First-principles data

Formula & Space group & System & Theory & Remark & Result & experimental value \\
\hline
CsAgCl2 & P4/nmm & (100) surface, 12.4 Å film & r2SCAN & - & ionization potential (IP) 5.45 eV & - \\
NbMoAs₄ & P2/m & - & PET-OMat-S (machine-learned potential) & - & Debye temperature from elastic constants 403.0 K & - \\
CaYSeS & R3m & neutral Se vacancy, 28-atom cell & r2SCAN+D3(BJ)-ATM+SOC & - & DOS within ~0.4 eV of EF 0.372 states/eV per atom & - \\
(112̄0)-oriented Ba₃As surface & R3̄m & 9.2 Å thick & HSE06 & - & theoretical VBM–CBM gap 0.00 eV & - \\
Ni₆Ga₂N & Fm3̄m & - & PBEsol & - & DOS within ~0.4 eV of EF 0.640 states/eV per atom & - \\
(100)-oriented ordered Sr₃In₀.₅Al₀.₅ surface & I4/mmm & 5.7 Å thick & LDA & doubtful: it includes the strain energy of another functional's geometry & specific surface energy 0.63 J m-2 & - \\
BaAuGa & P213 & - & PBEsol & - & unit cell dimension a 6.902 Å & a = 6.935 Å \\
(101̄0)-oriented MgCdZnSe₃ surface & P6₃mc & 3.6 Å thick & r2SCAN & - & specific surface energy 0.32 J m-2 & - \\